| crystal | symmetry | system | observed | theory | calculated VBM–CBM gap [eV] |
|---|---|---|---|---|---|
| (11-20) trigonal InGaAlN3 surface | P3m1 | 8.1 Å film | - | HSE06@PBE | 2.0 |
| In4TeSSe2 | Cm | sheet, 1 layer | - | PBE+D3(BJ) | 1.3 |
| (100) orthorhombic BiF3 surface | - | 9.8 Å film | - | HSE06 hybrid DFT | 5.8 |
| As | - | (11-20) film, about 10 Å thick, with P for the outermost As | - | HSE06 hybrid DFT | 0.0 |
| HfCo2Si | P4/mmm | (110) surface, 7.9 Å film | - | GGA-PBEsol | 0.0 |
| LiGaSe2 | R3m | (11-20) surface, 4.1 Å film | bulk LiGaSe2 (Pna21): band gap = 3.34 eV (single crystal, 298 K) | GGA-PBE | 2.6 |
| (110) B2 NiAl surface | Pm-3m | 8.2 Å film | bulk NiAl (CsCl structure, Pm-3m): band gap = 0 eV (metallic, no gap) | GGA-PBE | 0.0 |
| GeSiO4 | Cmmm | - | - | HSEsol | 4.6 |
| monoclinic CSi3 | P2/m | - | - | GFN1-xTB (tight binding) | 0.0 |
| (010) orthorhombic HfTiSi2 surface | Pmc21 | 15.3 Å film | - | GGA-PBEsol | 0.0 |
| Si2GeO6 | C2 | - | - | GGA-PBEsol | 4.7 |
| alpha-CsCl | Pm-3m | - | band gap = 8.3 eV | DFT-LDA | 5.0 |
| tetragonal PbO | P4/nmm | - | band gap = 1.92 eV (α-PbO litharge, tetragonal) | r2SCAN meta-GGA | 1.6 |
| MgAl | R-3m | (10-10) surface, 6.2 Å film | bulk MgAl (phase not stated): band gap = 0 eV (metallic, no gap) | GGA-PBE | 0.0 |
| rhombohedral InGa2AlO6 | R3 | - | - | GGA-PBEsol | 2.6 |
| rhombohedral Hf3Zr3N8 | R-3m | - | - | HSE06 hybrid DFT | 1.7 |